Compound; Symmetry; System; Method; Remark; Calculated band gap [eV]; measured
rock salt SnSe; Fm-3m; -; LDA; -; 0.00; SnSe (Pnma): band gap = 0.9 eV (indirect)
GaHf2C; R3m; P = 8 GPa; r²SCAN; -; 0.00; -
Rh3IrMo8Nb4; Cm; (001) in-plane biaxial strain of -1.5%; HSE; -; 0.00; -
C7H9NO2S; P1; (100) in-plane biaxial strain of -0.75%; HSE06+D3(BJ); -; 5.11; -
TiCdK2O4; I-4; under +2.25% shear between [001] and [110]; DD-RSH-CAM; -; 6.38; -
anatase TiO2; I41/amd; under +0.75% shear between [001] and [110]; DD-RSH-CAM; -; 4.60; unstrained TiO2 (anatase, I41/amd): band gap = 3.25 eV
Al5P2As3; Imm2; -; r²SCAN; -; 1.67; -
Pb4ZnSSe4; I4/m; -; GGA-PBEsol; -; 0.49; -
beta-AlAgO2; -; +1% equibiaxial strain in (001), other strain components zero; GGA-PBEsol; -; 0.72; AlAgO2 (Pna21): optical gap = 2.95 eV (at an unstated temperature, on a powder)
CaAgSb; Pnma; +1% biaxial strain in the (001) plane; HSE; -; 0.49; -
C10H6As4O4; Fmmm; (001) in-plane biaxial strain of -1.2%; r²SCAN; -; 0.00; -
GaHgIr2; Fm-3m; -; HSE; -; 0.00; -
Hf2TaTiO8; C222; -; HSE; -; 2.11; -
ZnAu2O4; I41/a; -; HSE06@PBE; -; 2.57; -
Sn6Ge5Si; P3m1; -; mBEEF; -; 0.00; -
SnHg4Te4Se; Cm; -; HSE; -; 0.82; -
M'-TaLuO4; -; -; PBE0; -; 6.44; -
LaSrAsSe; P21/m; -; HSE; -; 1.32; -
BiScCa2O6; Fm-3m; -; GW (G₀W₀@r²SCAN); -; 4.57; -
C8H8Br4; P21/c; P = 1.5 GPa; r²SCAN+D3(BJ); -; 3.47; -
delafossite ScCuO2; R-3m; +4.5% biaxial strain in the (0001) plane; B1WC; -; 3.57; unstrained ScCuO2 (3-layer polytype, R-3m): optical gap = 3.88 eV (powder, UV-vis absorption spectra)
Co2Ni; Pnma; -; GGA-PBEsol; -; 0.00; -
zinc-blende MgSe; F-43m; +3.38% shear strain between [001] and [110]; HSE; -; 3.49; unstrained MgSe (zinc blende, F-43m): band gap = 4.05 eV (300 K)
Cu2YbBaSe2F2; P4mm; -; HSE; "doubtful: the pseudopotential, basis or grid may have caused an error; 4f levels left out"; 2.44; -